We ran DFT (r2SCAN) on orthorhombic B12 Cr2 Ru1 (Pnnm, #58) and found that its compression modulus is 267 GPa.

When trigonal Cl3 Hf2 K6 Te6 Ti1 (P-31m, #162) is calculated with r2SCAN+rVV10, the compression modulus is 32 GPa.

When pyrite-type PdF2 is calculated with DFT (r2SCAN), the compression modulus is 117 GPa.

We ran r2SCAN+rVV10 on monoclinic ordered GeSe0.8S0.2 (C2/m, #12) and found that its compression modulus is 66 GPa.

We ran r2SCAN+rVV10 on Ba5SrTe2O12 (I41/a) and found that its compression modulus is 94 GPa.

We ran DFT (r2SCAN) on orthorhombic Ir1 O7 Sm3 (P212121, #19) and found that its compression modulus is 130 GPa.

When PaRu3B (Pm-3m) is calculated with DFT (r2SCAN), the compression modulus is 251 GPa.

When monoclinic Mg1 Ni1 O7 P2 (P21, #4) is calculated with r2SCAN+U, the compression modulus is 57 GPa.

We ran DFT (r2SCAN) on monoclinic Br1 Cs3 S4 Si1 Sr1 (P21/c, #14) and found that its compression modulus is 15 GPa.

When cubic Bi4 O12 Ti3 (I-43d, #220) is calculated with DFT (r2SCAN), the compression modulus is 43 GPa.

When Au2SbAsTe2 (P21) is calculated with r2SCAN+rVV10, the compression modulus is 37 GPa.

When cubic Lu1 Pd6 Zr1 (Fm-3m, #225) is calculated with DFT (r2SCAN), the compression modulus is 169 GPa.

When orthorhombic Ga1 Ge3 Si4 (Pmm2, #25) is calculated with DFT (r2SCAN), the compression modulus is 80 GPa.

We ran DFT (r2SCAN) on rhombohedral Cu3 S5 Zn2 (R3m, #160) and found that its compression modulus is 86 GPa.

When ThHTe (P4/nmm) is calculated with DFT (r2SCAN), the compression modulus is 80 GPa.

In the lab, AlAs (F-43m) shows a bulk modulus of 77 GPa (zincblende). When zinc-blende AlAs is calculated with DFT (PBEsol), the compression modulus is 72 GPa.

We ran r2SCAN+U on Cs4Cu6O5 (P-62c) and found that its compression modulus is 24 GPa.

We ran DFT (r2SCAN) on triclinic Ca2 O16 Se7 (P1, #1) and found that its compression modulus is 18 GPa.

We ran DFT (r2SCAN) on rhombohedral Co1 Ni1 Si4 (R-3m, #166) and found that its compression modulus is 188 GPa.

When SnBiPS (Pmn21) is calculated with r2SCAN+rVV10, the compression modulus is 30 GPa.

When tetragonal Ag1 Be4 Cu5 (P4/m, #83) is calculated with DFT (r2SCAN), the compression modulus is 149 GPa.

When Tl4BaTe3 (I4/mcm) is calculated with r2SCAN+rVV10, the compression modulus is 28 GPa.

As measured, PtAs2 (Pa-3) has a bulk modulus of 224 GPa (cubic pyrite, powder, synchrotron X-ray diffraction in diamond anvil cell). When pyrite-type PtAs2 is calculated with DFT (r2SCAN), the compression modulus is 153 GPa.

When tetragonal Ag1 Cu1 Hg1 Sn1 Te4 (I-4, #82) is calculated with r2SCAN+rVV10, the compression modulus is 48 GPa.

When rhombohedral C7 Mo4 Ti3 (R3m, #160) is calculated with DFT (r2SCAN), the compression modulus is 322 GPa.

Experimentally, Al1 Cu1 O2 (R-3m) has a bulk modulus of 200 GPa (high-pressure X-ray diffraction). When tetragonal Al1 Cu1 O2 (I-4m2, #119) is calculated with DFT (r2SCAN), the compression modulus is 133 GPa.

We ran r2SCAN+U on monoclinic Ni2 O3 (C2/m, #12) and found that its compression modulus is 120 GPa.

When trigonal In5 O2 Y1 (P-3m1, #164) is calculated with DFT (r2SCAN), the compression modulus is 47 GPa.

We ran DFT (r2SCAN) on tetragonal Mo7 Ti1 (P4/mmm, #123) and found that its compression modulus is 252 GPa.

We ran r2SCAN+rVV10 on monoclinic Ba1 Cu2 Si1 Te4 (Cc, #9) and found that its compression modulus is 35 GPa.

We ran r2SCAN+rVV10 on monoclinic La8 Mg2 P3 S6 (P2/m, #10) and found that its compression modulus is 83 GPa.

When perovskite CaCoH3 is calculated with DFT (r2SCAN), the compression modulus is 92 GPa.